r2SCAN+D4 predicts that Ag2S3 in R-3m (at 2.5 GPa) has a volume per atom of 17.2 A^3/atom.

r2SCAN+rVV10 predicts that BaSrLiRuO6 in F-43m has a volume per atom of 12.3 A^3/atom.

vdW-DF-C09 predicts that Si5C3 in P-4m2 has a volume per atom of 13.5 A^3/atom.

When unstrained C18H18Cl2N2O2 (P-1) is measured, the volume is 10.47 Å³/atom (295 K, diffraction). PET-OMat-S+D3(BJ) (machine-learned potential) predicts that C18H18Cl2N2O2 in P-1 (-3% isotropic strain within the (010) plane) has a volume per atom of 9.5 A^3/atom.

PET-OMat-S (machine-learned potential) predicts that Pt2Pd3Cu in P4/mmm (uniaxial [100] strain of -0.8%) has a volume per atom of 14.8 A^3/atom.

r2SCAN predicts that Zr5Si4 in R-3m (+0.75% isotropic strain within the (0001) plane) has a volume per atom of 20.4 A^3/atom.

PBEsol predicts that Sc5Pt4Li in P4/mmm has a volume per atom of 17.8 A^3/atom.

r2SCAN predicts that Ag2ZnSnS3Te in Cm (ordered Cm structure with 50% unlike-atom pairs) has a volume per atom of 24.9 A^3/atom.

HSE06+D3 predicts that CTe2 in Pbcn has a volume per atom of 38.6 A^3/atom.

MACE-MPA-0 (machine-learned potential) predicts that Ni8Al in I4/mmm has a volume per atom of 11.1 A^3/atom.

Experimentally, MnF3 (C2/c) has a volume of 12.55 Å³/atom (diffraction). PBEsol gives MnF3 in Pm-3m (spins alternating (110) planes) a volume per atom of 14.1 A^3/atom.

PBEsol predicts that VGe2 in P6_222 (+2.4% isotropic strain within the (11-20) plane) has a volume per atom of 14.8 A^3/atom.